Calculated properties

Q: What does PBE give for SnPbTe2 [P4/mmm]?
A: The volume is 34.1 Å3/atom.

As measured, CuZn (Pm-3m) has a volume of 12.77 Å³/atom (diffraction).
Q: What does PET-OMat-S (machine-learned potential) give for β-brass (CuZn) [Pm-3m]?
A: The volume is 13.0 Å3/atom.

Experiment gives CuAl2 (I4/mcm) a volume of 14.96 Å³/atom (diffraction).
Task: estimate the PET-OMAD-S (machine-learned potential) result for fluorite-type copper dialuminide [Fm-3m].
Answer: volume 15.7 Å3/atom

Task: estimate the LDA result for AlB2N2P [P3m1] ((0001) biaxial strain, ε = -1.5%).
Answer: volume 9.1 Å3/atom

Experimentally, CaZn2P2 (P-3m1) has a volume of 19.31 Å³/atom (diffraction).
Q: What does RPBE+D3 give for CaZn2P2 [P-3m1]?
A: The volume is 19.3 Å3/atom.

Q: What does PBEsol give for SnPb3Te4 [Pm-3m]?
A: The volume is 32.7 Å3/atom.

Q: What does PET-OMat-S (machine-learned potential) give for Cd2SnSSe2 [I4mm]?
A: The volume is 24.2 Å3/atom.

Q: What does PET-OMat-S (machine-learned potential) give for SrNi2As2 [I4/mmm]?
A: The volume is 17.9 Å3/atom.

Task: estimate the MACE-MPA-0 (machine-learned potential) result for ordered ZnSe0.5Te0.5 [P-4m2] ((001) biaxial strain, ε = -3.6%).
Answer: volume 25.9 Å3/atom

Measurements on ReO3 (Pm-3m) find a volume of 13.02 Å³/atom (diffraction).
Task: estimate the r²SCAN result for cubic rhenium(VI) oxide.
Answer: volume 13.3 Å3/atom

Q: What does PET-MAD-S 1.6 (machine-learned potential) give for vanadium aluminium carbide MAX phase [P63/mmc] (at p = 9 GPa)?
A: The volume is 11.2 Å3/atom.

In the lab, RbLaSe2 (R-3m) shows a volume of 33.60 Å³/atom (153 K, diffraction).
Q: What does PBEsol give for RbLaSe2 [R-3m]?
A: The volume is 33.0 Å3/atom.

In experiments on RuO2 (P42/mnm) at ambient pressure, the volume is 10.45 Å³/atom (diffraction).
Q: What does PBE give for rutile ruthenia (at p = 6 GPa)?
A: The volume is 10.4 Å3/atom.

Measurements on AuGa2 (Fm-3m) find a volume of 18.57 Å³/atom (diffraction).
Q: What does PBEsol give for AuGa2 [Fm-3m]?
A: The volume is 18.8 Å3/atom.

Task: estimate the r²SCAN result for CaCAs2 [R-3m].
Answer: volume 30.0 Å3/atom

Q: What does r²SCAN give for TaWMo2 [Fm-3m]?
A: The volume is 16.2 Å3/atom.

In experiments on unstrained Ni3CdN (Pm-3m), the volume is 11.40 Å³/atom (diffraction).
Task: estimate the PBE result for antiperovskite Ni3CdN ((001) biaxial strain, ε = +1%).
Answer: volume 11.7 Å3/atom

Q: What does PET-OMAD-S (machine-learned potential) give for Ba2Mg4Bi3As [Cm]?
A: The volume is 31.6 Å3/atom.

Task: estimate the PBE+D3 result for GaAl2N3 [P3m1].
Answer: volume 10.9 Å3/atom

Task: estimate the r²SCAN result for WSiC2 [P3m1].
Answer: volume 11.6 Å3/atom

Task: estimate the PBEsol result for CuPt-type In0.5Ga0.5As.
Answer: volume 25.5 Å3/atom

As measured, YSi2 (P6/mmm) has a volume of 17.53 Å³/atom (diffraction).
Task: estimate the r²SCAN result for yttrium disilicide [P6/mmm].
Answer: volume 19.1 Å3/atom

Task: estimate the PBEsol result for Zr2NbB6 [R-3m].
Answer: volume 9.7 Å3/atom

Task: estimate the r²SCAN result for LaI3 [Fm-3m].
Answer: volume 34.9 Å3/atom